Simulation summary

According to PBE+U, CdCo₄Mn₃O₁₂ in Im3̄, No. 204 has an energy of formation of -1.48 eV/atom. Experiment gives SnCN2H5I3 (Amm2) a = 6.329, b = 8.955, c = 8.946 Å (340 K, diffraction, on the paper's own axes). According to DFT-PBEsol, α-SnCN₂H₅I₃ in Amm2, No. 38 has a lattice constant a of 6.392 Å, a lattice constant b of 8.707 Å, a lattice constant c of 8.832 Å, a density of 3.679 g/cm³ and a mean distance to the nearest neighbour of 1.700 Å. At the PBE0@PBE level, Be₃O₄Zn in I4̄2m, No. 121 (+1.5% biaxial strain in the (001) plane) shows a theoretical smallest direct gap of 7.012 eV. At the CHGNet 0.3.0 (machine-learned potential) level, CoOPtSe in R3m, No. 160 (+3% uniaxial strain along [11-20]) shows a volume of 14.8 Å³/atom. Experiment gives Ni (Fm-3m) a volume of 10.94 Å³/atom (diffraction). According to DFT-PBEsol, Ni in Fm-3m has a volume of 10.4 Å³/atom. At the DFT-PBEsol level, Al₅Cu₃HgMn₃ in P4mm, No. 99 shows a density of states within about 0.4 eV of the Fermi level of 0.499 states/eV per atom, a spin polarisation near the Fermi level of -26.50 % and a largest spin moment on one atom of 2.678 μB. At the BLYP level, BaBi₂ in Cmcm, No. 63 shows a lowest optical phonon at the zone centre (negative if imaginary) of -71.34 cm⁻¹. According to MACE-MPA-0 (machine-learned potential), F₁₀FeGa₂Mn in C2/m, No. 12 (+1.5% biaxial strain in the (001) plane) has a volume of 13.8 Å³/atom.